Computed values

cubic ZnHfF6 in Fm-3m, no. 225 / SevenNet-l3i5 (machine-learned potential) / atomic volume: 16.7 Å3/atom
rhombohedral PtNi3Al4 in R3, no. 146 / PET-OMat-S (machine-learned potential) / lowest optical phonon frequency at Γ (imaginary shown as negative): 125.0 cm^-1
NdNiPdAl3 in P63/mmc / DFT (PBEsol) (remark: doubtful) / N(E) within ~0.4 eV of EF: 1.426 states/eV per atom / spin polarization near the Fermi level: 59.01 %
InSe, sheet, +0.75% biaxial strain in its plane / DFT (PBE) / electron band mass: 0.18 m₀
rhombohedral AlAg in R-3m, no. 166 / DFT (PBE) / ΔEf: -0.05 eV per atom
monoclinic Hf3ZrSe8 in P2/m, no. 10, biaxially strained by +1.5% in the (100) plane, cell otherwise fixed / HSE06@PBE / theoretical direct band gap: 1.228 eV
rhombohedral Li4AuInPb2 in R-3m, no. 166 / PET-OMat-S (machine-learned potential) / lowest optical phonon frequency at Γ (imaginary shown as negative): 30.84 cm^-1
CsCl-type CsI in Pm-3m, no. 221, -1.2% (110) biaxial strain / DFT (PBE) / lowest optical phonon frequency at Γ (imaginary shown as negative): 45.06 cm^-1 / mean clamped-ion dielectric constant: 3.227 / n_avg (long-wavelength limit, mean over directions): 1.796 [observed: unstrained CsI (Pm-3m): electronic permittivity 3.07, refractive index 1.7 (at 2500 nm)]
tetragonal Cs2Pb2Cl3Br3 in P-4m2, no. 115, +1% (001) biaxial strain / DFT (PBE) / atomic volume: 41.2 Å3/atom
tetragonal FePdNi6 in P4/mmm, no. 123, +4.5% (001) biaxial strain / EAM (force field) / atomic volume: 11.8 Å3/atom
LaZn5 in P6/mmm, -0.8% biaxial strain in the (0001) plane / DFT (PBEsol) / atomic volume: 17.2 Å3/atom [observed: unstrained LaZn5 (P6/mmm): volume 18.36 Å³/atom (296 K, diffraction)]
hexagonal Cd2SeTe in P-6m2, no. 187 / DFT (PBE) / N(E) within ~0.2 eV of EF: 0.156 states/eV per atom / ⟨vF⟩: 3.706 10⁵ m/s
monoclinic PbCrSi in C2, no. 5 / DFT (PBE) (remark: doubtful: it includes the strain energy of another functional's geometry) / ΔEf: 0.36 eV per atom
monoclinic InP3O9 in Cc, no. 9, -0.5% (001) biaxial strain / r2SCAN meta-GGA / d_max from O to its first coordination shell: 1.593 Å / perpendicular strain ε⊥ along the (001) normal: 0.352 %
trigonal MnFe5Se6 in P-3m1, no. 164, +1.2% (0001) biaxial strain / DFT-LDA / perpendicular strain ε⊥ along the (0001) normal: -1.057 %
TaWMoN3 in P3m1, -1% biaxial strain in the (0001) plane / DFT (PBEsol) / N(E) within ~0.2 eV of EF: 0.491 states/eV per atom
pyrite-type SiP2 in Pa-3 / rSCAN / atomic volume: 15.6 Å3/atom [observed: volume 15.28 Å³/atom (diffraction)]
B2 HfRu in Pm-3m, -1% biaxial strain in the (110) plane / MACE-MPA-0 (machine-learned potential) (remark: without LO-TO splitting) / highest-frequency Γ mode without LO–TO splitting: 156 cm^-1
tetragonal Cu2HgSiS4 in I-4, no. 82 / HSE06 hybrid DFT / theoretical direct band gap: 1.848 eV
trigonal Mg3Cd3S5Se in P3m1, no. 156, lattice fixed to that of Mg3Zn3S5Se / HSE06@PBE / theoretical direct band gap: 2.324 eV
GeWO5 in I4mm / CHGNet 0.3.0 (machine-learned potential) / atomic volume: 16.6 Å3/atom
trigonal Ru2ZrN3 in P-3m1, no. 164 / MACE-MPA-0 (machine-learned potential) / ΔEf: -0.09 eV per atom
trigonal InGaN2 in P3m1, no. 156 / r2SCAN meta-GGA / atomic volume: 13.5 Å3/atom
trigonal PbCd2S2Se in P3m1, no. 156 / DFT (PBE) / atomic volume: 30.2 Å3/atom